DFT results

orthorhombic B4Fe2Mo (space group Immm); GGA-PBEsol; V/N 8.1 A^3/atom; vs expt.: volume 8.47 Å³/atom (diffraction)
CoAgCu3 (space group Imm2); PET-OMat-S (machine-learned potential); V/N 12.9 A^3/atom
monoclinic ordered Mg0.5Cd0.25Hg0.25Te (space group Cm); PET-OMat-S (machine-learned potential); V/N 35.5 A^3/atom
InGa5Al2As8 (space group Pm); PET-OMat-S (machine-learned potential); V/N 24.4 A^3/atom
monoclinic HfO8Sn3 (space group P2/m); GGA-PBEsol; V/N 12.3 A^3/atom
monoclinic Cu2InO16ScW4 (space group C2); PET-OMAD-S (machine-learned potential); V/N 11.4 A^3/atom
Hf2Zr3TiC2N4 (space group Amm2); GGA-PBE; V/N 11.9 A^3/atom
tetragonal GeRu2Zn (space group P4/mmm); r²SCAN; V/N 13.5 A^3/atom
CdSn5O6 (space group Pmm2); DFT-LDA; V/N 16.6 A^3/atom
alpha′-Ag3In (space group Pm-3m); GGA-PBE; V/N 19.0 A^3/atom; vs expt.: volume 17.79 Å³/atom (diffraction)
trigonal Co6Ge2MgSi4 (space group P3m1); r²SCAN; V/N 12.0 A^3/atom
monoclinic AgCo10Pd3 (space group Pm); GGA-PBE; V/N 12.5 A^3/atom
monoclinic MoSi8TiZr2 (space group P2); GGA-PBE; V/N 15.2 A^3/atom
orthorhombic lanthanum scandate; SevenNet-l3i5 (machine-learned potential); V/N 13.6 A^3/atom; vs expt.: volume 13.31 Å³/atom (diffraction)
hcp copper; EAM (force field); V/N 12.0 A^3/atom; vs expt.: Cu (Fm-3m): volume 11.49 Å³/atom (180 K, diffraction)
Cu6Br2FI3 (space group P31m); DFT-LDA; V/N 22.2 A^3/atom